Calculated properties

N12-SX gives a neutral In vacancy (site 2 of 2) in Sc3In3Ga2N8 (P2/m) (32-atom cell) a calculated maximum gap around the Fermi energy of 0.854 eV, a calculated gap between the highest occupied and lowest unoccupied levels of 0.000 eV and a largest local spin magnetic moment μ$_{spin}$ of 0.307 μ_B.

HSE12 gives Sn$_{3}$O$_{4}$ (P2$_{1}$/c) a calculated maximum gap around the Fermi energy of 2.718 eV and a calculated gap between the highest occupied and lowest unoccupied levels of 2.718 eV. Measurements on Sn3O4 (P21/c) find a band gap of 2.61 eV (nanostructure, diffuse reflectance).

AM05 gives Tl$_{2}$Sn$_{2}$S$_{3}$ (C2/c) a calculated maximum gap around the Fermi energy of 0.746 eV and a calculated gap between the highest occupied and lowest unoccupied levels of 0.746 eV.

HSE predicts that Si substituting for Al (site 4 of 4) in Al3P2As (P-4m2) (1 in 24) has a calculated maximum gap around the Fermi energy of 2.083 eV and a calculated gap between the highest occupied and lowest unoccupied levels of 0.000 eV.

r²SCAN predicts that neutral antisite Ge on the Si sublattice (Ge$_{Si}$) (site 2 of 3) in Ge$_{4}$Si$_{3}$ (I$\bar{4}$m2) (70-atom cell) has a calculated maximum gap around the Fermi energy of 0.546 eV and a calculated gap between the highest occupied and lowest unoccupied levels of 0.546 eV.

HSE gives substitutional Ag on the Cu site (Ag$_{Cu}$) in chalcopyrite CuBS$_{2}$ (1 in 10) a calculated maximum gap around the Fermi energy of 2.776 eV and a calculated gap between the highest occupied and lowest unoccupied levels of 2.776 eV. Experimentally, CuBS2 (I-42d) has an optical gap of 3.61 eV (at an unstated temperature, by diffuse reflectance, on a powder).

HLE16 gives a neutral Te-on-Se antisite in Cd2ZnSeTe2 (I-4m2) (30-atom cell) a calculated maximum gap around the Fermi energy of 1.695 eV and a calculated gap between the highest occupied and lowest unoccupied levels of 1.695 eV.

GGA-PBEsol gives substitutional K on the Ba site (K$_{Ba}$) in NaBa$_{3}$RuO$_{6}$ (R$\bar{3}$c) (1 in 12) (remark: not the ground state) a calculated maximum gap around the Fermi energy of 0.329 eV and a calculated gap between the highest occupied and lowest unoccupied levels of 0.000 eV.

HSE predicts that Co substituting for Li in LiCaGaN2 (P21/c) (12.5% Co) has a calculated maximum gap around the Fermi energy of 2.007 eV, a calculated gap between the highest occupied and lowest unoccupied levels of 2.007 eV, a total spin moment per cell of 2 μ_B and a largest local spin magnetic moment μ$_{spin}$ of 1.821 μ_B.

HSE gives Ga7As6Sb (I-4m2) a calculated maximum gap around the Fermi energy of 1.030 eV and a calculated gap between the highest occupied and lowest unoccupied levels of 1.030 eV.

r²SCAN0 gives substitutional Sn on the Te site (Sn$_{Te}$) in zinc-blende BeTe (1 in 27) (remark: doubtful: the k-mesh, or the interpolation on it, may be too coarse) a calculated maximum gap around the Fermi energy of 1.073 eV and a calculated gap between the highest occupied and lowest unoccupied levels of 1.073 eV. In experiments on undoped BeTe (F-43m), the band gap is 2.8 eV.

RS-DDH predicts that a neutral La-site vacancy (V$_{La}$) in LaNbO$_{4}$ (P2$_{1}$) (24-atom cell) has a calculated maximum gap around the Fermi energy of 2.526 eV, a calculated gap between the highest occupied and lowest unoccupied levels of 2.526 eV, a total spin moment per cell of 3 μ_B and a largest local spin magnetic moment μ$_{spin}$ of 0.682 μ_B. In the lab, LaNbO4 (C2/c) shows an optical gap of 4.35 eV (from a fit that allows for excitons, at an unstated temperature, by diffuse reflectance, on a powder).

HSE predicts that substitutional Pd on the W site (Pd$_{W}$) (site 1 of 2) in monoclinic WO$_{3}$ (P2$_{1}$/c) (1 in 8) (remark: doubtful) has a calculated maximum gap around the Fermi energy of 1.817 eV, a total spin moment per cell of 0.500 μ_B and a largest local spin magnetic moment μ$_{spin}$ of 0.118 μ_B. Measurements on WO3 (P21/c) find a band gap of 2.7 eV (n-type).

HSE predicts that KIO$_{2}$F$_{2}$ (Pca2$_{1}$) has a calculated maximum gap around the Fermi energy of 5.988 eV and a calculated gap between the highest occupied and lowest unoccupied levels of 5.988 eV.

PBE0-1/3 predicts that Br substituting for Cl (site 1 of 3) in WCl4 (C2/m) (1 in 24) (remark: doubtful) has a calculated maximum gap around the Fermi energy of 2.361 eV.

SOGGA predicts that H$_{4}$FeNBr$_{3}$ (P6$_{3}$) has a calculated maximum gap around the Fermi energy of 0.286 eV and a calculated gap between the highest occupied and lowest unoccupied levels of 0.000 eV.